Computed values

compound, symmetry, system, method, remark, result, experimental value
niobium vanadium oxide Nb3VO8, P2/m, -, SevenNet-0 (machine-learned potential), -, atomic volume 12.3 A^3/atom, -
Bi5AsSe3Te3, P3m1, +2% biaxial strain in the (0001) plane, GFN1-xTB (tight binding), -, total energy per atom referenced to zero strain 4.265 meV per atom; average in-plane stress (σxx + σyy)/2 (tensile > 0) 1.239 GPa, -
TaSi3C4, P3m1, -, PET-OMAD-S (machine-learned potential), -, stiffness matrix element C44 80.38 GPa; Poisson's ratio νH in the Hill approximation 0.255; aggregate compressional wave velocity VP 8.046 km/s; polycrystalline transverse sound velocity 4.615 km/s; ΘD (elastic) 680.9 K, -
O2Si, Ama2, biaxially strained by +1% in the (100) plane, HSE06@PBE, -, calculated VBM–CBM gap 7.44 eV, "unstrained O2Si (amorphous, fused silica): band gap = 9.0 eV (298 K)"
Ge3Pb2Sn5, Cm, -, DFT (PBE), -, calculated density 6.038 g/cm3; average nearest-neighbour interatomic distance 2.696 Å; unit cell dimension a 15.11 Å; lattice parameter b 4.560 Å; unit-cell edge length c 11.21 Å; β (conventional cell) 119.2 degrees, -
BaC2Cl2N2S2Sn, Pm, biaxially strained by -0.8% in the (001) plane, DFT (PBEsol), -, calculated VBM–CBM gap 2.46 eV, -
cristobalite-type BO4P, -, uniaxial strain ε = +1% along [100], DFT (r2SCAN), -, total energy per atom referenced to zero strain 0.143 meV per atom; uniaxial tensile stress (negative in compression) 1.239 GPa, -
delta′-NbN, P63/mmc, +1% biaxial strain in the (0001) plane, DFT (PBEsol), -, atomic volume 10.6 A^3/atom, unstrained NbN (P63/mmc): volume = 10.55 Å³/atom (diffraction)
cadmium mercury sulfide CdHg5S6, Pm, biaxially strained by -1.5% in the (001) plane, PET-OMat-S (machine-learned potential), -, total energy per atom referenced to zero strain 3.343 meV per atom; average in-plane stress (σxx + σyy)/2 (tensile > 0) -1.355 GPa, -
AsBa2Cl2Cs, P-6m2, "uniaxial [11-20] strain of +2.25%, laterally clamped", HSE06@PBE, -, calculated VBM–CBM gap 1.62 eV, -
CuCrS2, R-3m, -2% uniaxial strain along [0001], DFT (PBEsol), -, unit cell dimension a 3.502 Å; unit-cell edge length c 19.88 Å; calculated density 4.238 g/cm3; average nearest-neighbour interatomic distance 2.163 Å; shortest bond length from S to its first coordination sphere 2.097 Å; maximum distance from S to its first-shell neighbors 2.360 Å, "unstrained CuCrS2 (rhombohedral, R-3m): a = 3.482, c = 18.686 Å"
gallium aluminum nitride GaAlN2, P3m1, uniaxial strain ε = -1% along [1-100], DFT (PBEsol), -, unit cell dimension a 3.125 Å; unit-cell edge length c 5.104 Å; calculated density 4.766 g/cm3; average nearest-neighbour interatomic distance 1.905 Å; shortest bond length from Ga to its first coordination sphere 1.927 Å; maximum distance from Ga to its first-shell neighbors 1.959 Å, -
luzonite AlAs4Ga3, P-43m, -, MACE-MPA-0 (machine-learned potential), -, Hill-averaged shear modulus GH 33.65 GPa; E_Hill 86.81 GPa; stiffness matrix element C11 96.14 GPa; stiffness matrix element C12 55.24 GPa; stiffness matrix element C44 46.98 GPa; Poisson's ratio νH in the Hill approximation 0.290, -
titanium lead tin oxide Ti2PbSnO6, R-3, -, rSCAN, doubtful, hole effective mass mh* harmonically averaged over directions 1.917 m_e, -
N2SiZn, P3m1, -, DFT (PBE), -, average electron effective mass 0.21 m_e, -
InGaSb2, P3m1, +2% biaxial strain in the (0001) plane, WC, -, lowest zone-center optical phonon frequency (negative if imaginary) 33.18 1/cm, -
CN2Ti3, P-3m1, sheared by +1.5% between the [0001] and [11-20] axes, GFN1-xTB (tight binding), -, total energy per atom referenced to zero strain 0.718 meV per atom; σ_shear 1.609 GPa, -
TaNbMn2Ru4 intermetallic, R-3m, biaxially strained by -3% in the (0001) plane, DFT (PBE), -, unit cell dimension a 4.249 Å; unit-cell edge length c 22.02 Å; calculated density 11.40 g/cm3; average nearest-neighbour interatomic distance 2.617 Å; shortest bond length from Ru to its first coordination sphere 2.614 Å; maximum distance from Ru to its first-shell neighbors 2.762 Å, -
Mo4S5Se3, P3m1, biaxially strained by -1% in the (0001) plane, rev-vdW-DF2, -, hole effective mass mh* harmonically averaged over directions 1.511 m_e; total energy per atom referenced to zero strain 3.177 meV per atom; average in-plane stress (σxx + σyy)/2 (tensile > 0) -2.578 GPa, -
calcium magnesium nitride CaMg2N2, P-3m1, -, DFT-LDA, -, calculated VBM–CBM gap 2.18 eV, "band gap = 3.25 eV (powder, optical reflectance)"
Ba2SrTi3O9, Pm, -1.6% biaxial strain in the (001) plane, rigid-ion Morse (force field), doubtful, total energy per atom referenced to zero strain 4.712 meV per atom; average in-plane stress (σxx + σyy)/2 (tensile > 0) -3.873 GPa, -
HgS2Se2Zn3, Pmm2, -, Stillinger-Weber (force field), -, Hill-averaged shear modulus GH 29.99 GPa; E_Hill 79.51 GPa, -
magnesium zinc selenide Mg5ZnSe6, Cmmm, -, PBEsol+D3, -, formation energy from the elements -1.21 eV per atom, -
θ-Al2O3, -, -, HSE06@PBE, -, calculated VBM–CBM gap 6.29 eV, band gap = 7.4 eV (θ)